Task: estimate the DFT (PBEsol) result for Mg3Nb2O8 [C2/m] (-1% uniaxial strain along [100]).
Answer: median optical transition energy 8.095 eV, E_strain 0.573 meV per atom and σ (uniaxial, tension positive) -1.429 GPa

When Sr2MnWO6 (P21/c) is measured, the volume is 12.92 Å³/atom (diffraction).
Task: estimate the CHGNet 0.3.0 (machine-learned potential) result for Sr2MnWO6 [P21/c] (remark: not the ground state).
Answer: mean atomic volume 13.5 Å³ per atom

Q: What does PET-OMat-S (machine-learned potential) give for TaMo3Ni2Co2 [Fmm2]?
A: The ΔE_f is -0.04 eV atom⁻¹.

Q: What does rVV10 give for C10H4F3NO2S [P21/c] (under 8 GPa) (remark: doubtful)?
A: The m_h* (harmonic average over directions) is 4.824 m₀.

Q: What does B1WC give for SrAsH [R3m] (+0.75% biaxial strain in the (0001) plane)?
A: The calculated min. direct gap is 2.384 eV and the median optical transition energy is 5.373 eV.

Experiment gives unstrained Fe (Im-3m) a band gap of 0 eV (a metal, no gap).
Task: estimate the DFT (PBEsol) result for hcp Fe [P63/mmc] (+3.6% shear strain between [11-20] and [1-100]).
Answer: calculated band-gap energy 0.00 eV

Q: What does r2SCAN meta-GGA give for wurtzite MgTe (-4.5% [11-20] uniaxial strain)?
A: The electron effective mass is 0.19 m₀.

Task: estimate the optPBE-vdW result for PbCuF4 [C2/m].
Answer: total magnetic moment per atom 0.17 μ_B/atom